Computed values

With HSE06 hybrid DFT, we obtain for alpha-SrCN2 (space group Pnma) a theoretical band gap of 4.9 eV.
With HSE06 hybrid DFT, we obtain for silicon diselenide (SiSe2) (space group No. 72) a theoretical band gap of 2.9 eV. Experiment gives SiSe2 (phase not stated) a band gap of 2.4 eV.
Calculations on SrTiB2O6 (space group No. 148) with DD-r2SCANH with spin-orbit coupling yield a theoretical band gap of 6.1 eV.
With rev-vdW-DF2, we obtain for gold monochloride (AuCl) (space group No. 141) a theoretical band gap of 1.6 eV.
Calculations on cubic barium tin oxide (space group No. 221) with DD-r2SCANH with spin-orbit coupling yield a theoretical band gap of 3.6 eV. Experiment gives it a band gap of 3.1 eV (perovskite).
With r2SCAN meta-GGA, we obtain for zirconium tin carbide MAX phase (space group No. 194) a theoretical band gap of 0.0 eV.
Calculations on potassium trichlorostannate (KSnCl3) (space group No. 221) with HSE06 hybrid DFT yield a theoretical band gap of 1.1 eV.
Calculations on TmTlTe2 (space group No. 166) with HSE06+D3 (remark: 4f levels left out) yield a theoretical band gap of 0.7 eV.
Calculations on Li2CsSb (space group No. 59) with HSE06 hybrid DFT yield a theoretical band gap of 1.4 eV.
Calculations on Ga2Co5Fe (space group No. 139) with r2SCAN meta-GGA yield a theoretical band gap of 0.0 eV.
Calculations on ordered Mg0.25Hg0.25Cd0.5Se (space group No. 121) with r2SCAN+rVV10 yield a theoretical band gap of 1.1 eV.
With HSE06 hybrid DFT, we obtain for rucklidgeite (Bi2PbTe4) (space group No. 166) a theoretical band gap of 0.9 eV. When Bi2PbTe4 (R-3m) is measured, the band gap is 0.23 eV (an indirect gap, at 17 K, by angle-resolved photoemission, on a single crystal).